First-principles data

CuW2N3 in P-6m2, rich: N by DFT-r2SCAN → surface energy of the most stable facet and termination in the N-rich limit 2.08 J/m^2, WF of the most easily formed facet in its most stable termination at the nitrogen-rich chemical potential limit 7.28 eV
V2CuO6 in C2/c by DFT-HSE06 (remark: the magnetic order is undecided) → highest magnetic moment on any atom 0.77 μ_B, μ_0M 0.00 T [experiment: V2CuO6 (triclinic, P-1): ordered moment = 0.7 μB (for Cu, 0 K, powder neutron diffraction with NMR extrapolation)]
NiPr3Cl3 in I4_132 by DFT-HSE06 (remark: 4f levels left out) → computed bandgap energy 0.0 eV
Ga4SnSb2Te in I-42m by DFT-HSE06 → computed direct gap E_g^dir 0.79 eV, computed band gap with SOC 0.57 eV